Calculated properties

[GGA-PBEsol] Sr2TiMnO6 (Fm-3m) (remark: not the ground state): νH = 0.241, longitudinal sound velocity vl (polycrystalline) = 7.935 km s⁻¹, S-wave velocity of the polycrystalline material = 4.638 km s⁻¹, elastic Debye temperature θD = 683.2 K
[WC] Fe2PtNi (Pmmm, #47), -0.8% biaxial strain in the (010) plane: magnetic moment = 1.57 μB/atom
[r²SCAN] CuNiO4, free-standing 2D crystal: DOS near EF (about ±0.2 eV) = 0.255 states/eV per atom, spin polarization around the Fermi energy = 96.79 %, largest local magnetic moment (spin contribution) = 0.420 μ_B
[PBE+D3(BJ)] Cs2NaAuCl6 (I4/mmm), +1.2% biaxial strain in the (110) plane (remark: doubtful): hole effective mass (harmonic mean over directions) = 2.214 m0
[GGA-PBE] zinc-blende ZnS, +3% biaxial strain in the (001) plane: wavenumber of the lowest-lying optical phonon at the Brillouin zone centre (negative if imaginary) = 247.5 cm-1
[GGA-PBEsol] tin carbide (SnC) (P63mc, #186), +4.5% shear strain between [1-100] and [11-20]: calculated min. direct gap = 0.660 eV
[r²SCAN+rVV10] SbB3N4 (P-6m2, #187): DOS near EF (about ±0.2 eV) = 0.289 states/eV per atom
[GGA-PBE] CoNiGeSi (Pm), -0.8% uniaxial strain along [100]: DOS near EF (about ±0.2 eV) = 0.351 states/eV per atom, E(ε) − E(0) = 0.237 meV atom⁻¹, applied uniaxial stress (σ > 0 for tension) = -0.714 GPa
[EAM (force field)] ordered W0.5Mo0.5 (Pmm2, #25), +1.2% uniaxial strain along [010]: atomic volume = 15.9 A^3/atom
[GGA-PBE] Sc5AlN6 (C2/m, #12), +1% uniaxial strain along [100], other dimensions held (remark: doubtful: the gap is so narrow that the bands may be inverted): effective mass of electrons = 0.26 m0
[LDA] CuCdO2 (P3m1, #156), on the lattice of CuZnO2 (remark: doubtful): average distance from the Cd site to its 4 nearest neighbors = 2.045 angstrom
[PET-OMat-S (machine-learned potential)] hexagonal close-packed lanthanum, -0.8% biaxial strain in the (0001) plane: wavenumber of the lowest-lying optical phonon at the Brillouin zone centre (negative if imaginary) = 17.25 cm-1
[GGA-PBEsol] CoNi (R-3m, #166): lattice parameter a = 2.440 angstrom, unit cell dimension c = 12.05 angstrom, ρ_calc = 9.427 g/cm³, mean NN distance = 2.440 angstrom
[GGA-PBEsol] MnCo2Al (I4/mmm, #139): ρ_calc = 7.473 g/cm³, mean NN distance = 2.454 angstrom, lattice parameter a = 3.733 angstrom, unit cell dimension c = 6.370 angstrom, average distance from the Co site to its 8 nearest neighbors = 2.454 angstrom
[GFN1-xTB (tight binding)] CSi3 (P3m1, #156), +2.4% uniaxial strain along [0001], other dimensions held: DOS near EF (about ±0.2 eV) = 0.066 states/eV per atom, E(ε) − E(0) = 8.007 meV atom⁻¹, applied uniaxial stress (σ > 0 for tension) = 6.374 GPa
[GGA-PBEsol] PtHg (P4/mmm): atomic volume = 17.3 A^3/atom [expt.: volume 16.88 Å³/atom (diffraction)]
[GGA-PBEsol] GeScInSe4 (I-4m2), +3% biaxial strain in the (001) plane, other dimensions held: calculated electronic band gap = 0.00 eV
[EAM (force field)] L10 NiFe (P4/mmm), at 9 GPa (remark: without LO-TO splitting): highest-frequency Γ mode without LO–TO splitting = 336 cm-1
[PBE+D3(BJ)] Hg2AsBr (R3m): atomic volume = 31.8 A^3/atom
[PET-OMat-S (machine-learned potential)] CsRbSnI6 (F-43m, #216), +1.5% biaxial strain in the (111) plane, other dimensions held: E(ε) − E(0) = 1.070 meV atom⁻¹, average in-plane stress (tensile positive) = 0.208 GPa
[HSEsol] huntite-type LaFe3B4O12 (remark: not the ground state): magnetic moment = 0.75 μB/atom
[rev-vdW-DF2] Ge2BiGaTe5 (P3m1, #156), -3% biaxial strain in the (0001) plane: E(ε) − E(0) = 12.79 meV atom⁻¹, average in-plane stress (tensile positive) = -2.435 GPa
[r²SCAN] Ti6AlSb (P-6m2, #187), at 7.5 GPa: atomic volume = 16.3 A^3/atom
[r²SCAN] Mg2TlAl (F-43m, #216): ΔEf = 0.18 eV per atom
[GGA-PBE] Ti2V2Si3Pd (Pm, #6): DOS near EF (about ±0.2 eV) = 0.762 states/eV per atom
[vdW-DF2] ordered InSb0.6As0.4 (I-4m2, #119), -0.75% biaxial strain in the (001) plane: atomic volume = 37.3 A^3/atom
[PET-OMat-S (machine-learned potential)] InYAl2N4 (P-42m, #111): second-order elastic constant C44 = 63.88 GPa, νH = 0.322, longitudinal sound velocity vl (polycrystalline) = 6.829 km s⁻¹, S-wave velocity of the polycrystalline material = 3.498 km s⁻¹, elastic Debye temperature θD = 488.0 K
[mBJ] Li2TaNbO6 (R3, #146), -0.8% biaxial strain in the (0001) plane: hole effective mass (harmonic mean over directions) = 2.391 m0
[PET-MAD-S 1.6 (machine-learned potential)] GeAs2S2Te2 (Imm2), at 2 GPa: atomic volume = 24.1 A^3/atom
[LDA] VTa2NbC4 (Pmm2, #25), -1.5% uniaxial strain along [100]: calculated electronic band gap = 0.00 eV
[PET-OMat-S (machine-learned potential)] Sr3HfZr2O9 (P4/mmm, #123), -1% uniaxial strain along [001]: E(ε) − E(0) = 1.358 meV atom⁻¹, applied uniaxial stress (σ > 0 for tension) = -3.051 GPa
[GLLB-SC] ordered GeS0.25Se0.75 (Pm, #6), -1% uniaxial strain along [001] (remark: doubtful): hole effective mass (harmonic mean over directions) = 0.492 m0